We ran PBEsol on TaWCSi (space group No. 160) and found that its E$_f$ is -0.2 eV atom⁻¹.

When CaCdC2O6 (space group R-3) is calculated with r2SCAN, the E$_f$ is -2.0 eV atom⁻¹.

When Mg2ZnSnSe4 (space group Pmm2) is calculated with LDA (remark: doubtful: it includes the strain energy of another functional's geometry), the E$_f$ is -0.8 eV atom⁻¹.

When strontium orthogermanate (space group No. 40) is calculated with PBEsol+D3(BJ) (remark: doubtful: it includes the strain energy of another functional's geometry), the E$_f$ is -2.6 eV atom⁻¹.

When V$_4$O$_5$ (space group No. 87) is calculated with PBEsol (remark: doubtful), the E$_f$ is -2.1 eV atom⁻¹.

We ran HSE06 on khatyrkite (Al$_2$Cu) (remark: doubtful: it includes the strain energy of another functional's geometry) and found that its E$_f$ is -0.1 eV atom⁻¹. In experiments on it, the formation enthalpy is -40.2 kJ/mol (θ).

When SnMoS$_2$Se$_2$ (space group No. 6) is calculated with rVV10, the E$_f$ is -0.4 eV atom⁻¹.

We ran LDA on Nb$_3$Co$_4$Al (space group No. 123) (remark: doubtful: it includes the strain energy of another functional's geometry) and found that its E$_f$ is -0.3 eV atom⁻¹.

When Co$_4$Ni$_5$In (space group No. 123) is calculated with r2SCAN, the E$_f$ is 0.1 eV atom⁻¹.

We ran AM05 on WFeCo$_4$Al$_2$ (space group No. 166) (remark: doubtful: it includes the strain energy of another functional's geometry) and found that its E$_f$ is -0.3 eV atom⁻¹.

We ran PBEsol on Cu$_3$AsS$_4$ (space group No. 215) and found that its E$_f$ is -0.2 eV atom⁻¹. Experiment gives Cu3AsS4 (Pmn21) a formation enthalpy of -172.2 kJ/mol (powder, 298 K, EMF).

When MgZnPb$_2$P$_4$O$_{16}$ (space group No. 12) is calculated with mBEEF (remark: doubtful: it includes the strain energy of another functional's geometry), the E$_f$ is -2.1 eV atom⁻¹.

When RuPdSi$_4$ (space group No. 166) is calculated with RPA@r2SCAN, the E$_f$ is -0.2 eV atom⁻¹.

When ScSbY$_2$O$_6$ (space group No. 146) is calculated with r2SCAN, the E$_f$ is -3.2 eV atom⁻¹.

We ran vdW-DF on IrCuS4 (space group Cmmm) and found that its E$_f$ is -0.2 eV atom⁻¹.

We ran PBEsol on LaAlSe2 (space group Cm) and found that its E$_f$ is -1.4 eV atom⁻¹.

We ran HSE06 on MnCo$_3$Pd$_2$Ni$_2$ (space group No. 115) (remark: doubtful: it includes the strain energy of another functional's geometry) and found that its E$_f$ is -0.2 eV atom⁻¹.

When W$_3$S$_5$Se (space group No. 156) is calculated with LDA (remark: doubtful: it includes the strain energy of another functional's geometry), the E$_f$ is -1.0 eV atom⁻¹.

We ran r2SCAN+D3(BJ) on Sb4TeSe3Br4 (space group P3m1) and found that its E$_f$ is -0.5 eV atom⁻¹.

We ran MACE-MPA-0 (machine-learned potential) on Cu$_5$Co$_6$Ga (space group No. 65) and found that its E$_f$ is 0.1 eV atom⁻¹.

We ran HSE06 on IrIn$_2$ (space group No. 225) and found that its E$_f$ is -0.3 eV atom⁻¹.

When In$_6$CN$_2$ (space group No. 12) is calculated with BLYP (remark: doubtful: it includes the strain energy of another functional's geometry), the E$_f$ is 0.6 eV atom⁻¹.

We ran rev-vdW-DF2 on argentous oxide (space group No. 166) and found that its E$_f$ is -0.1 eV atom⁻¹. Measurements on Ag2O (Pn-3m) find a formation enthalpy of -30.6 kJ/mol (298 K).

When Pb4GeS4Se (space group R3m) is calculated with MACE-MPA-0 (machine-learned potential), the E$_f$ is -0.5 eV atom⁻¹.